{"compound": "bcc elemental rubidium", "system": "external pressure of 6 GPa", "method": "PET-OMAD-S (machine-learned potential)", "shear modulus (Hill average) [GPa]": 6.04, "Young's modulus (Hill average) [GPa]": 16.49, "elastic constant C11 [GPa]": 25.73, "elastic constant C12 [GPa]": 17.56, "elastic constant C44 [GPa]": 7.86, "Poisson's ratio (Hill average)": 0.364, "experiment": "Rb (Im-3m) at ambient pressure: C11 3.42 GPa (6 K), C12 2.44 GPa (single crystal, 298 K); Rb (bcc, Im-3m) at ambient pressure: shear modulus 0.91 GPa, Young's modulus 2.35 GPa (298 K), C44 1.7 GPa (298 K), Poisson's ratio 0.3"}
{"compound": "ordered Mg2Sn0.25Si0.75", "space_group": "No. 221", "method": "DFT-PBE", "shear modulus (Hill average) [GPa]": 37.91, "Young's modulus (Hill average) [GPa]": 91.07, "highest zone-centre vibration of the computed cell [cm⁻¹]": 323.1, "energy of mixing from Mg2Si and Mg2Sn in the Fm-3m structure [meV/atom]": 15.96, "Poisson's ratio (Hill average)": 0.201, "longitudinal speed of sound in a polycrystal [km/s]": 6.446}